| Formula | Space group | Case | Theory | Result | observed |
|---|---|---|---|---|---|
| intermetallic MnFe2Pt3Ni6 | Pmm2, #25 | - | DFT-PBEsol | cell length a 3.628 Å; lattice constant b 3.653 Å; c lattice constant 10.86 Å; density ρ 12.74 g cm⁻³; average nearest-neighbor distance ⟨dNN⟩ 2.515 Å; distance from iron to the closest atom in its first coordination shell 2.432 Å | - |
| ordered Cd0.5Hg0.5Se0.25Te0.75 | R3m, #160 | (0001)-plane biaxial strain: +0.75% | DFT (r2SCAN) | cell length a 4.616 Å; c lattice constant 44.39 Å; density ρ 6.615 g cm⁻³; average nearest-neighbor distance ⟨dNN⟩ 2.780 Å; distance from tellurium to the closest atom in its first coordination shell 2.832 Å; longest Te–X distance (X = first-shell neighbor) 2.848 Å | - |
| η-Fe2C | - | AFM, alternating (100) planes | DFT-PBEsol | cell length a 4.393 Å; lattice constant b 4.332 Å; c lattice constant 2.806 Å; density ρ 7.693 g cm⁻³; average nearest-neighbor distance ⟨dNN⟩ 1.888 Å | Fe2C (Pnnm): a = 4.318 Å (nanostructure, quoted experiment, on the paper's own axes); Fe2C (phase not stated): density = 7.185 g/cm³ (X-ray) |
| Pb6SSe5 | C2/m | - | DFT-PBE | cell length a 7.572 Å; lattice constant b 13.12 Å; c lattice constant 7.573 Å; density ρ 7.821 g cm⁻³; average nearest-neighbor distance ⟨dNN⟩ 3.058 Å; lattice parameter β (conventional cell) 109.5 degrees | - |
| HfZrO4 | R-3m | - | DFT-PBEsol | cell length a 3.566 Å; c lattice constant 34.95 Å; density ρ 8.638 g cm⁻³; average nearest-neighbor distance ⟨dNN⟩ 2.175 Å; minimum distance from Zr to any other atom 2.188 Å | - |
| rock-salt TaC | Fm-3m, #225 | - | DFT-PBE | cell length a 4.478 Å; density ρ 14.27 g cm⁻³; average nearest-neighbor distance ⟨dNN⟩ 2.239 Å | a = 4.456 Å, density = 14.48 g/cm³ (theoretical density) |
| vanadium chloride (VCl3) | R-3, #148 | - | PBE+D3(BJ) | cell length a 5.933 Å; c lattice constant 17.27 Å; density ρ 2.976 g cm⁻³; average nearest-neighbor distance ⟨dNN⟩ 2.367 Å; distance from vanadium to the closest atom in its first coordination shell 2.367 Å; longest V–X distance (X = first-shell neighbor) 2.369 Å | a = 6.045 Å (FeCl3 type, X-ray powder diffraction), density = 2.87 g/cm³ (X-ray density) |
| lithium cobalt manganese oxide (Li2CoMn3O8) | R3m, #160 | (0001)-plane biaxial strain: +0.5% | DFT-PBEsol | cell length a 5.720 Å; c lattice constant 14.04 Å; density ρ 4.579 g cm⁻³; average nearest-neighbor distance ⟨dNN⟩ 1.888 Å; distance from cobalt to the closest atom in its first coordination shell 1.879 Å; longest Co–X distance (X = first-shell neighbor) 1.947 Å | - |
| KLiH2O2 | Pm | -2% biaxial strain in the (100) plane | DFT-PBE | cell length a 4.298 Å; lattice constant b 3.537 Å; c lattice constant 5.425 Å; density ρ 1.689 g cm⁻³; average nearest-neighbor distance ⟨dNN⟩ 1.403 Å; distance from hydrogen to the closest atom in its first coordination shell 0.969 Å | - |
| ordered Cd0.8Hg0.2Se | P3m1, #156 | (0001)-plane biaxial strain: -1.2% | DFT (r2SCAN) | cell length a 4.299 Å; c lattice constant 35.87 Å; density ρ 6.045 g cm⁻³; average nearest-neighbor distance ⟨dNN⟩ 2.650 Å; distance from selenium to the closest atom in its first coordination shell 2.645 Å; longest Se–X distance (X = first-shell neighbor) 2.673 Å | - |
| CuSbS2 | R3m, #160 | - | DFT (r2SCAN) | cell length a 3.743 Å; c lattice constant 21.65 Å; density ρ 4.730 g cm⁻³; average nearest-neighbor distance ⟨dNN⟩ 2.365 Å; distance from antimony to the closest atom in its first coordination shell 2.731 Å; longest Sb–X distance (X = first-shell neighbor) 2.736 Å | CuSbS2 (chalcostibite, Pnma): density = 5.01 g/cm³ (calculated from X-ray cell) |
| ScGaO3 | Pnma | -1.5% uniaxial strain along [001] | DFT-PBE | cell length a 5.380 Å; lattice constant b 7.694 Å; c lattice constant 4.980 Å; density ρ 5.242 g cm⁻³; average nearest-neighbor distance ⟨dNN⟩ 1.990 Å; distance from gallium to the closest atom in its first coordination shell 1.952 Å | - |
| barium tungsten sulfide (Ba3WS6) | Fm-3m, #225 | at a pressure of 6 GPa | DFT-PBE | cell length a 10.20 Å; density ρ 4.930 g cm⁻³; average nearest-neighbor distance ⟨dNN⟩ 2.631 Å; distance from tungsten to the closest atom in its first coordination shell 2.331 Å; longest W–X distance (X = first-shell neighbor) 2.331 Å; ΔV/V0 -9.421 % | - |
| ordered InP0.5As0.5 | P-4m2, #115 | +4.5% uniaxial strain parallel to [001] | DFT-PBEsol | cell length a 4.169 Å; c lattice constant 6.249 Å; density ρ 5.129 g cm⁻³; average nearest-neighbor distance ⟨dNN⟩ 2.590 Å; distance from arsenic to the closest atom in its first coordination shell 2.636 Å; longest As–X distance (X = first-shell neighbor) 2.636 Å | - |
| W3CrP8 | Cm | - | DFT-PBE | cell length a 8.460 Å; lattice constant b 3.149 Å; c lattice constant 12.97 Å; lattice parameter β (conventional cell) 95.20 degrees | - |
| BiSbSe3 | - | sheet | DFT-PBEsol | cell length a 4.049 Å; average nearest-neighbor distance ⟨dNN⟩ 2.844 Å; distance between the outermost atomic planes 6.917 Å; distance from selenium to the closest atom in its first coordination shell 2.788 Å; longest Se–X distance (X = first-shell neighbor) 3.047 Å | - |
| indium gallium nitride (InGa5N6) | Cm, #8 | +3% uniaxial strain parallel to [100] | DFT-PBEsol | cell length a 12.31 Å; lattice constant b 3.216 Å; c lattice constant 7.644 Å; density ρ 6.229 g cm⁻³; average nearest-neighbor distance ⟨dNN⟩ 1.966 Å; distance from gallium to the closest atom in its first coordination shell 1.937 Å | - |
| Mg2Cd2P2BrCl | C2 | +0.5% uniaxial strain along [010] | DFT-PBE | cell length a 13.46 Å; lattice constant b 6.340 Å; c lattice constant 6.010 Å; density ρ 3.236 g cm⁻³; average nearest-neighbor distance ⟨dNN⟩ 2.480 Å; distance from chlorine to the closest atom in its first coordination shell 2.441 Å | - |
| hafnium niobium oxide (Hf2NbO6) | P-3m1, #164 | -1.2% uniaxial strain parallel to [0001] | DFT-PBE | cell length a 3.579 Å; c lattice constant 8.689 Å; density ρ 9.403 g cm⁻³; average nearest-neighbor distance ⟨dNN⟩ 2.177 Å; distance from hafnium to the closest atom in its first coordination shell 2.188 Å; longest Hf–X distance (X = first-shell neighbor) 2.195 Å | - |
| PbTaP2Cl | Ima2, #46 | - | DFT-PBEsol | cell length a 9.923 Å; lattice constant b 6.723 Å; c lattice constant 6.697 Å; density ρ 7.218 g cm⁻³; average nearest-neighbor distance ⟨dNN⟩ 2.480 Å | - |
| VSTe | R3m, #160 | at a pressure of 2 GPa | PBE+D3(BJ) | cell length a 3.316 Å; c lattice constant 17.94 Å; density ρ 6.139 g cm⁻³; average nearest-neighbor distance ⟨dNN⟩ 2.446 Å; avg. NN distance at the V site (3 neighbors) 2.327 Å | - |
| Li2CuClBr2 | P3m1, #156 | - | PBE+D3(BJ) | cell length a 3.745 Å; c lattice constant 8.995 Å; density ρ 4.144 g cm⁻³; average nearest-neighbor distance ⟨dNN⟩ 2.592 Å | - |
| strontium titanium tin oxide (Sr2TiSnO6) | I4/m, #87 | - | DFT-PBEsol | cell length a 5.585 Å; c lattice constant 8.030 Å; density ρ 5.806 g cm⁻³; average nearest-neighbor distance ⟨dNN⟩ 2.092 Å; distance from titanium to the closest atom in its first coordination shell 1.953 Å; longest Ti–X distance (X = first-shell neighbor) 1.958 Å | - |
| ordered WSi1.5Ge0.5 | Amm2, #38 | (001)-plane biaxial strain: +0.8% | DFT (r2SCAN) | cell length a 4.622 Å; lattice constant b 4.622 Å; c lattice constant 7.874 Å; density ρ 10.36 g cm⁻³; average nearest-neighbor distance ⟨dNN⟩ 2.599 Å; distance from silicon to the closest atom in its first coordination shell 2.567 Å | - |